orthorhombic K3SbS4, gap: HSE06 / the Bethe-Salpeter equation (on r²SCAN's bands, from HSE06's gap) / optical gap (first bright exciton, based on the HSE06 fundamental gap) 2.73 eV
LuZr2B2 (P63/mmc) / r2SCAN meta-GGA / D_calc 7.62 g cm⁻³ / E_coh per atom 6.19 eV per atom / DOS(EF) 0.37 per eV per atom
tetragonal Ca2FeClF6 (P4/mmm, No. 123) / r2SCAN meta-GGA / r2SCAN saturation magnetization μ_0M_s 0.00 T
tetragonal MnB2O4 (I-4, No. 82) / HSE06 hybrid DFT / E_f -2.36 eV per atom
rhombohedral PbSnF6 (R-3, No. 148) / HSE06 hybrid DFT / E_f -2.52 eV per atom
rhombohedral Rb3InTeI4 (R3m, No. 160) / r2SCAN meta-GGA / average volume per atom 55.2 Å3/atom
cubic Cs3TaSe4 (I-43m, No. 217), nonmagnetic calculation / r2SCAN meta-GGA / average volume per atom 41.5 Å3/atom
monoclinic ZrSe2S (P21/m, No. 11) / diffusion Monte Carlo on cohesion (with LDA's fixed nodes) / atomisation energy per atom calculated with diffusion QMC 4.75 eV per atom
alpha-NaCoO2 / r²SCAN+U / D_calc 5.09 g cm⁻³
orthorhombic VOBr (Pmmn, No. 59) / r²SCAN+U / average volume per atom 18.8 Å3/atom; vs expt.: volume 17.92 Å³/atom (diffraction)
tetragonal YFe2Co2 (I4/mmm, No. 139) / DFT (PBE) / largest atom-resolved magnetic moment 2.47 μB / spontaneous magnetization 1.11 T / absolute value of the spin polarization at EF 29 % / E(lowest non-FM order) − E(FM) 47 meV per magnetic atom
orthorhombic AcN (Pnma, No. 62) / r²SCAN+rVV10 / D_calc 9.52 g cm⁻³ / energy above the lowest-energy combination of other phases -167 meV atom⁻¹ / E_coh per atom 5.67 eV per atom
cubic Sr3PCl3 (Pm-3m, No. 221) / HSE06 under pressure (with r²SCAN's cells and pressures) / HSE06 band gap volume deformation potential 2.50 eV / volume deformation potential aV of the smallest direct HSE06 gap 2.50 eV
B2 CsBr / HSE06 hybrid DFT / computed band gap Eg 5.60 eV; vs expt.: band gap 7.3 eV
Co3FeS8 (R-3) / r2SCAN meta-GGA / largest atom-resolved magnetic moment 1.06 μB / spontaneous magnetization 0.21 T / absolute value of the spin polarization at EF 100 % / E(lowest non-FM order) − E(FM) 49 meV per magnetic atom
guanajuatite (Bi2Se3) / r²SCAN+rVV10 / computed band gap Eg 1.27 eV; vs expt.: Bi2Se3 (trigonal layered, R-3m): band gap 0.2 eV (optical measurement)
tetragonal Li2GeF6 (P42/mnm, No. 136) / r²SCAN+rVV10 / net magnetization 0.00 μB per atom
tetragonal MgSiPoTe4 (I-4, No. 82) / r²SCAN+rVV10 / D_calc 5.60 g cm⁻³ / energy above the lowest-energy combination of other phases 21 meV atom⁻¹ / E_coh per atom 3.05 eV per atom
rhombohedral As2TeSe2 (R3m, No. 160) / HSE06 hybrid DFT / computed Eg^dir 0.93 eV / bandgap calculated with spin–orbit coupling (SOC) 0.72 eV; vs expt.: As2TeSe2 (amorphous): optical gap 1.01 eV (optical absorption edge)
Pa3Pt3Bi4 (I-43d) / r2SCAN meta-GGA / computed band gap Eg 0.25 eV
hexagonal Lu3Hf2Bi3 (P63/mcm, No. 193) / r2SCAN meta-GGA / D_calc 12.48 g cm⁻³ / energy above the lowest-energy combination of other phases 196 meV atom⁻¹ / E_coh per atom 4.56 eV per atom / DOS(EF) 0.51 per eV per atom
orthorhombic Ga2AlCrO6 (Cmc21, No. 36) / r²SCAN+U / D_calc 5.27 g cm⁻³ / energy above the lowest-energy combination of other phases 50 meV atom⁻¹
monoclinic Na5VO4(SO4) (P21, No. 4) / DD-r²SCANH / computed band gap Eg 8.39 eV
quadruple perovskite HoCu3Fe4O12 / r²SCAN+U / E_f -1.62 eV per atom
BaTaNbO6 (P-6c2) / r2SCAN meta-GGA / net magnetization 0.00 μB per atom
triclinic La2MnCrO6 (P-1, No. 2) / HSE06 hybrid DFT / computed Eg^dir 2.77 eV
Cr2TiO6 (P42/mnm) / r²SCAN+U / average volume per atom 9.8 Å3/atom
monoclinic SrSnI4 (C2/m, No. 12) / HSE06 hybrid DFT / computed band gap Eg 2.84 eV
orthorhombic RbMn3O6 (Cmcm, No. 63) / r²SCAN+rVV10 / D_calc 4.01 g cm⁻³ / energy above the lowest-energy combination of other phases 11 meV atom⁻¹ / E_coh per atom 4.95 eV per atom
hexagonal KAc3SnS7 (P63, No. 173) / r²SCANh / E_f -1.92 eV per atom
tetragonal LiInCl2 (I4/mcm, No. 140) / r²SCAN+rVV10 / average volume per atom 22.9 Å3/atom
rock-salt ZrP, nonmagnetic calculation / r2SCAN meta-GGA / compression modulus 142 GPa